First-principles data

GGA-PBE gives copper indium oxide (CuInO<sub>2</sub>) (space group R3m, No. 160) a theoretical energy band gap of 0.00 eV.

AM05 gives indium phosphide (InP) a theoretical energy band gap of 0.47 eV. Measurements on InP (F-43m) find a band gap of 1.35 eV (300 K).

r²SCAN gives YAlO3 (space group R-3c) a theoretical energy band gap of 5.73 eV.

optB86b-vdW gives a sheet of BiInSe2Te (space group R3m) (1 layer) a theoretical energy band gap of 0.42 eV.

LDA (VWN) gives ordered Al<sub>0.75</sub>Ga<sub>0.25</sub>N (space group P-43m, No. 215) a theoretical energy band gap of 3.36 eV. When Al0.75Ga0.25N (alloy, wurtzite, P63mc) is measured, the band gap is 5.25 eV (film, 300 K, deep-UV photoluminescence).

PBE0 gives the (100) surface of NaScZn4N4 (space group P2/m) (17.3 Å film) a theoretical energy band gap of 2.67 eV.

r2SCAN+D3(BJ)-ATM predicts that a free-standing 2D crystal of ordered W<sub>0.5</sub>Mo<sub>0.5</sub>Se<sub>2</sub> (space group Pmmn, No. 59) (2-layer) has a theoretical energy band gap of 1.40 eV. In the lab, W0.5Mo0.5Se2 (monolayer, P63/mmc) shows an optical gap of 1.57 eV (monolayer, 300 K, photoluminescence).

LDA+SOC gives TaSnS<sub>3</sub>Se (space group Pm, No. 6) a theoretical energy band gap of 0.00 eV.

GGA-PBE gives the (110) surface of AgPdAl<sub>2</sub> (space group Fm-3m, No. 225) (t<sub>film</sub> = 11.1 Å) a theoretical energy band gap of 0.00 eV.

WC predicts that Pd2Si (space group P-62m) has a theoretical energy band gap of 0.00 eV. In the lab, it shows a band gap of 0 eV (a metal, no gap).

r²SCAN gives the (11-20) surface of Al<sub>3</sub>P<sub>2</sub>As (space group P3m1, No. 156) (t<sub>film</sub> = 9.9 Å) a theoretical energy band gap of 1.24 eV.

GGA-PBE gives the (001) surface of rock salt calcium selenide (t<sub>film</sub> = 14.7 Å) a theoretical energy band gap of 2.19 eV. Experiment gives bulk CaSe (NaCl type, Fm-3m) a band gap of 3.85 eV (single crystal, 2 K, indirect, X conduction band to Gamma valence band).

GGA-PBE predicts that In2Ga3As5 (space group I-4m2) (remark: doubtful: the gap is so narrow that the bands may be crossed or inverted) has a theoretical energy band gap of 0.13 eV. When Ga0.6In0.4As (alloy, F-43m) is measured, the band gap is 0.9 eV (polycrystal, direct, n-type, extrapolated to 0 K, optical absorption).

HSE predicts that the (100) surface of manganese selenite (MnSeO<sub>3</sub>) (space group Pnma, No. 62) (t<sub>film</sub> = 6.0 Å) (remark: not the ground state) has a theoretical energy band gap of 3.83 eV.

LDA gives Ge<sub>2</sub>Sb<sub>2</sub>Se<sub>5</sub> (space group P-3m1, No. 164) (remark: doubtful: the gap is so narrow that the bands may be crossed or inverted) a theoretical energy band gap of 0.04 eV.

GGA-PBE gives gamma-lithium aluminate a theoretical energy band gap of 4.78 eV.

GGA-PBEsol predicts that the (11-20) surface of InGaAlAs<sub>3</sub> (space group P3m1, No. 156) (t<sub>film</sub> = 4.1 Å) has a theoretical energy band gap of 1.65 eV.

r2SCAN+D3(BJ)-ATM gives H4AsF (space group Cmc21) a theoretical energy band gap of 5.60 eV.

vdW-DF-cx predicts that a free-standing 2D crystal of HfSeS has a theoretical energy band gap of 0.69 eV.

MS2 gives the (111) surface of diamond (carbon) (H-terminated 6.2 Å slab) a theoretical energy band gap of 3.44 eV. When bulk C (diamond, Fd-3m) is measured, the band gap is 5.5 eV.

LDA predicts that a free-standing 2D crystal of boron nitride (BN) (space group P-6m2, No. 187) (2-layer) has a theoretical energy band gap of 4.33 eV. In the lab, BN (P-6m2) shows an optical gap of 6.15 eV (nanostructure, 1 layer, 4 K, deep-UV reflectance contrast).

r2SCAN+D3(BJ)-ATM predicts that a free-standing 2D crystal of δ-gallium selenide (2-layer) has a theoretical energy band gap of 2.06 eV. As measured, GaSe (P63mc) has a band gap of 3.0 eV (film, 2 layers, 77 K, scanning tunnelling spectroscopy).

GGA-PBE gives the (100) surface of LaLuS<sub>3</sub> (space group P2<sub>1</sub>/m, No. 11) (t<sub>film</sub> = 6.9 Å) a theoretical energy band gap of 2.28 eV.

GGA-PBEsol predicts that W5Re2 (space group C2/m) has a theoretical energy band gap of 0.00 eV.

HSE06@PBE gives the (100) surface of Ga<sub>3</sub>As<sub>2</sub>Sb (space group C2, No. 5) (t<sub>film</sub> = 6.2 Å) a theoretical energy band gap of 0.65 eV.

LDA predicts that the (110) surface of B2 iron monoaluminide (t<sub>film</sub> = 6.2 Å) has a theoretical energy band gap of 0.00 eV. When bulk FeAl (Pm-3m) is measured, the band gap is 0 eV (metallic, no gap).

HSE06+D3(BJ) gives Mg<sub>6</sub>Se<sub>2</sub>STe<sub>3</sub> (space group P-62m, No. 189) a theoretical energy band gap of 1.85 eV.

HSE06@PBE gives the (11-20) surface of ordered Cs<sub>0.5</sub>Rb<sub>0.5</sub>I (space group R-3m, No. 166) (t<sub>film</sub> = 8.1 Å) a theoretical energy band gap of 4.09 eV.

LDA predicts that ordered Cd<sub>0.5</sub>Hg<sub>0.5</sub>S (space group P-4m2, No. 115) (remark: doubtful: the gap is so narrow that the bands may be crossed or inverted) has a theoretical energy band gap of 0.05 eV.

GGA-PBEsol predicts that the (010) surface of RuCuBC (space group Amm2) (3.5 Å film) has a theoretical energy band gap of 0.00 eV.

GGA-PBEsol predicts that YNiPt4 (space group Cmmm) has a theoretical energy band gap of 0.00 eV.

HSE06@PBE gives ordered CdTe<sub>0.75</sub>Se<sub>0.125</sub>S<sub>0.125</sub> (space group F-43m, No. 216) a theoretical energy band gap of 1.31 eV.